How well do first-principles methods describe C14H8Se2 (P21/c)?

Volume
- calculated, rVV10: 11.46 Å³/atom
- calculated, PET-OMAD-S+D3(BJ) (machine-learned potential): 10.88 Å³/atom
- calculated, r2SCAN+rVV10: 11.4 Å³/atom
- calculated, HSE06+D3(BJ): 11.43 Å³/atom
- calculated, HSE06+D3: 11.92 Å³/atom
- calculated, r2SCAN+D4: 11.58 Å³/atom
- calculated, r2SCAN+D3(BJ): 11.48 Å³/atom
- measured: 12.07 Å³/atom (298 K, diffraction)